First-principles data

According to rVV10, C8H4N2S2 in P21/c (under 6 GPa) has a cell volume per atom of 9.5 Å³/atom. In the lab, C8H4N2S2 (P21/c) at ambient pressure shows a volume of 11.69 Å³/atom (153 K, diffraction).
According to r²SCAN, 2H-BaNiO3 in P63/mmc (-1% biaxial strain in the (11-20) plane) has a cell volume per atom of 13.0 Å³/atom. When unstrained BaNiO3 (P63/mmc) is measured, the volume is 13.20 Å³/atom (diffraction).
At the vdW-DF-cx level, LaAu5 in F-43m shows a cell volume per atom of 19.9 Å³/atom.
According to r²SCAN, BaLuTe2H in P4/mmm has a cell volume per atom of 30.1 Å³/atom.
According to SevenNet-l3i5 (machine-learned potential), V3Cr2 in I4/mmm has a cell volume per atom of 12.5 Å³/atom.
At the r²SCAN+rVV10 level, Pd3Ni3GeSi5 in P4mm (-1.2% [110] uniaxial strain) shows a cell volume per atom of 12.9 Å³/atom.
According to rev-vdW-DF2, Sb2As2Te3 in Pm has a cell volume per atom of 29.1 Å³/atom.
At the EAM (force field) level, Co3Cu5 in Pmm2 shows a cell volume per atom of 11.7 Å³/atom.
According to PBE+U, BiCr7O12 in C2/m has a cell volume per atom of 10.6 Å³/atom.
At the CHGNet 0.3.0+D3(BJ) (machine-learned potential) level, CdPbO2 in Pmm2 (under 8 GPa) shows a cell volume per atom of 14.7 Å³/atom.
At the SevenNet-l3i5 (machine-learned potential) level, Nb5Mo4Co in P4/mmm shows a cell volume per atom of 16.7 Å³/atom.
At the GGA-PBEsol level, ScMoN2 in Pmm2 shows a cell volume per atom of 10.4 Å³/atom.
According to GFN1-xTB (tight binding), NbTiSe4 in Cmmm has a cell volume per atom of 21.3 Å³/atom.
According to GGA-PBEsol, FeCoPd4Ni5 in Cm (under biaxial strain of -3% in the (001) plane) has a cell volume per atom of 11.8 Å³/atom.
At the LDA level, PuSn in Fm-3m (remark: not the ground state) shows a cell volume per atom of 28.7 Å³/atom.
According to GGA-PBEsol, ZnSb2O6 in C2/m has a cell volume per atom of 12.3 Å³/atom. Experimentally, ZnSb2O6 (P42/mnm) has a volume of 11.19 Å³/atom (diffraction).
According to r²SCAN, SrZn3Ga in I4mm (under biaxial strain of -0.75% in the (110) plane) has a cell volume per atom of 19.9 Å³/atom.
According to GGA-PBEsol, copper in Im-3m (under 2 GPa) has a cell volume per atom of 11.3 Å³/atom. As measured, Cu (Fm-3m) at ambient pressure has a volume of 11.58 Å³/atom (diffraction).
According to rVV10, Sn2H2Cl4 in P21/c (under biaxial strain of +1% in the (001) plane) has a cell volume per atom of 24.6 Å³/atom.
At the r²SCAN level, TiNbN2 in P4/mmm (under biaxial strain of -0.8% in the (001) plane) shows a cell volume per atom of 10.1 Å³/atom.
At the r²SCAN+rVV10 level, Hf2ReS3Se3 in Cm shows a cell volume per atom of 21.8 Å³/atom.
At the GGA-PBEsol level, CsMg2Hg2As3 in Pmmm shows a cell volume per atom of 26.5 Å³/atom.
According to GGA-PBEsol, ordered Ga0.4Sc0.6N in C2/m (under biaxial strain of +2% in the (010) plane) has a cell volume per atom of 10.8 Å³/atom.
According to r²SCAN+D4, C28H12F4N4O2S2 in P-1 (under 1 GPa) has a cell volume per atom of 10.3 Å³/atom. When C28H12F4N4O2S2 (P-1) at ambient pressure is measured, the volume is 11.58 Å³/atom (298 K, diffraction).
At the LDA level, LaMnNP in P4/nmm (under biaxial strain of -1.5% in the (001) plane) (remark: doubtful) shows a cell volume per atom of 13.8 Å³/atom.
According to r²SCAN, CuAsSe4 in I41md has a cell volume per atom of 22.7 Å³/atom.
According to GGA-PBEsol, V2B in I4/mcm (under 5 GPa) has a cell volume per atom of 10.1 Å³/atom.
According to MS-PBEl, V7Ge in Pm-3 has a cell volume per atom of 13.4 Å³/atom.
At the MACE-MPA-0 (machine-learned potential) level, Cs2Rb2KCuP2 in R-3m shows a cell volume per atom of 34.9 Å³/atom.
At the LDA level, MgZrCo2 in Fm-3m shows a cell volume per atom of 13.6 Å³/atom.
According to GGA-PBEsol, Mo3Pt2 in P63/mmc has a cell volume per atom of 17.7 Å³/atom.
At the GGA-PBEsol level, InGa2AlP4 in P-42m shows a cell volume per atom of 21.4 Å³/atom.